orthorhombic InGaPSb in Pmm2, neutral V_Ga defect, 32-atom supercell
functional: DFT (PBEsol)
average displacement of first-nearest-neighbor atoms away from the defect site: -0.304 Å
greatest distance moved by any host atom: 0.566 Å

CaGa2 in P63/mmc, (11-20) surface, 4.5 Å film
functional: PET-OMat-S (machine-learned potential)
E_surf: 0.84 J/m²

trigonal PtSTe in P3m1, (11-20) surface plane, 3.8-Å-thick slab
functional: DFT-LDA
ionisation energy: 4.82 eV

tetragonal LaRhGe3 in I4mm
functional: r2SCAN+rVV10
remark: doubtful: it includes the strain energy of another functional's geometry
formation energy from the elements: -0.82 eV/atom

rock-salt CsCl
functional: DFT (PBEsol)
mean high-frequency relative permittivity: 2.501
directionally averaged long-wavelength refractive index: 1.581
refractive index difference n_e − n_o: 0.000
experimental value: refractive index 1.531 (rock-salt, at 656 nm, high-temperature phase); CsCl (Pm-3m): electronic permittivity 2.6

monoclinic SnSSe in P2_1/m, sheet, 2 ML
functional: PBE+D3(BJ)
CBM depth below vacuum: 5.24 eV

beta-Mn2V2O7 in C2/m
functional: r2SCAN meta-GGA
formation energy from the elements: -2.43 eV/atom

cubic AuSn2 in Fm-3m, neutral V_Sn defect, 24-atom host supercell, Sn-rich regime
functional: DFT (PBEsol)
energy of formation: 0.22 eV

monoclinic CoCu in C2/m, (100) surface plane, 16.5-Å-thick slab
functional: DFT (PBE)
nearest-neighbor distance averaged over all atoms: 2.442 Å
film thickness measured between the outermost atomic centers: 14.58 Å
min. internuclear distance: 2.371 Å

monoclinic FeCoNi2B4 in Pm, Mn_Fe defect, on 1 of 4 sublattice sites
functional: DFT-LDA
unit-cell edge length a: 3.864 Å
lattice parameter b: 2.980 Å
c-axis length: 5.216 Å
mean distance between the dopant and its 7 nearest neighbours: 2.069 Å
volume change per atom: 0.174 %

trigonal Co2NiSi6 in P-3m1, (11-20) surface plane, 5.7-Å-thick slab
functional: DFT (PBE)
E_vac − E_F: 4.82 eV

Pt2Ni3, (100) film, parent-cubic {211} orientation, thickness of about 8 Å, with replacement of the outermost platinum by palladium
functional: DFT-LDA
net magnetization: 0.57 μB/atom

monoclinic Sc3Al2N5 in C2/m
functional: PET-MAD-S 1.6 (machine-learned potential)
cell volume per atom: 10.2 Å³/atom

Cs in Im-3m
functional: PET-OMat-S (machine-learned potential)
c11: -3.81 GPa
c12: 5.50 GPa
c44: -5.41 GPa
experimental value: C11 2.47 GPa (bcc), C12 2.06 GPa (cubic, single crystal, 78 K), C44 1.44 GPa (bcc, single crystal, 280 K)

α-quartz SiO2 in P3_221, (0001) surface plane, 5.5-Å-thick slab
functional: HSEsol
CBM depth below vacuum: 4.43 eV
experimental value: SiO2 (amorphous): electron affinity 0.9 eV (298 K)

MnPTe3, sheet
functional: DFT-LDA
near-Fermi-level density of states (DOS, window half-width ≈ 0.4 eV): 0.616 states/eV per atom
spin polarization near the Fermi level: 11.92 %
maximum spin magnetic moment on a single atom: 3.752 Bohr magnetons